[WC] (110)-oriented AuO surface in P2₁/c, 14.0 Å thick layer (remark: doubtful: it includes the strain energy of another functional's geometry): surface energy γ = 1.26 J/m2
[r2SCAN meta-GGA] (100)-oriented ordered Sc₀.₂In₀.₈N surface in I4/m, 14.6 Å thick layer: electron affinity = 4.16 eV
[WC] Cs2SrMnBr6 in P-3m1: highest spin moment of any atom = 4.508 μB
[HSE06 hybrid DFT] (110)-oriented Sr₂Ru₃O₈ surface in C2/m, 5.4 Å thick layer: magnetic moment per atom = 0.15 μB per atom
[r2SCAN meta-GGA] Fe2CoNi3 in Cmmm, (010) surface, 20.9 Å film: work function Φ = 4.68 eV
[HSE06 hybrid DFT] U₃H₂O₁₀ in P1̄, P substitutional on O (P_O) (site 5 of 5), 1 out of 20 (remark: doubtful: it includes the strain energy of another functional's geometry): substitutional energy = 6.49 eV
[HSE06+D3(BJ)] BiSeI (bismuth selenoiodide) in P2₁/m, Sn substitutional on Bi (Sn_Bi), Sn doping level: 25%: theoretical largest energy gap near the Fermi level = 0.903 eV, theoretical HOMO-LUMO gap = 0.000 eV; vs lab value: undoped BiSeI (Pnma): band gap = 1.29 eV (powder, diffuse reflectance)
[r2SCAN meta-GGA] GdCoSi3 in I4mm: density of states within about 0.2 eV of the Fermi energy = 0.302 states/eV per atom, near-E_F spin polarization = -0.01 %, highest spin moment of any atom = 7.047 μB
[LAK] ordered Mg₀.₆₂₅Zn₀.₃₇₅O in F222, neutral Mg-site vacancy (V_Mg) (site 1 of 3), 32 atoms/cell (remark: doubtful: the moment doesn't fit the electron count, so bands are partly filled on this k-mesh): total spin magnetic moment of the cell = 1.035 μB, highest spin moment of any atom = 0.116 μB
[MACE-MPA-0 (machine-learned potential)] Na4Ag2PSb in Amm2, neutral P vacancy, 32-atom cell, from the pure elements: ΔE_f = 1.42 eV
[GGA-PBEsol] NiAs-type magnesium telluride in P6₃/mmc: cell length a = 4.179 angstrom, lattice constant c = 6.815 angstrom, theoretical density = 4.895 g/cm^3, mean nearest-neighbour (NN) spacing = 2.954 angstrom, mean interatomic distance between magnesium and its 6 nearest neighbouring atoms = 2.954 angstrom; vs lab value: MgTe (wurtzite, P63mc): density = 3.85 g/cm³
[HSE06 hybrid DFT] (112̄0)-oriented Co₅Pd surface in P3̄m1, 7.6 Å thick layer (remark: doubtful: the cells may be in different spin or electronic states, so their differences needn't come from the stated change): magnetic moment per atom = 1.72 μB per atom
[GGA-PBEsol] ordered Ca₃Sn₀.₅Si₀.₅O in Fm3̄m: theoretical electronic band gap = 0.00 eV
[vdW-DF] (010)-oriented Ru₅Pt₂ surface in Immm, 9.5 Å thick layer: density of states within about 0.2 eV of the Fermi energy = 1.309 states/eV per atom
[TM] TiV₂Ir in F4̄3m (remark: doubtful: it includes the strain energy of another functional's geometry): E_f = -0.48 eV atom⁻¹
[TPSS] Na₃VO₃S in R3c, Nb substitutional on vanadium (Nb_V), 1 out of 4: theoretical largest energy gap near the Fermi level = 3.220 eV, theoretical HOMO-LUMO gap = 3.220 eV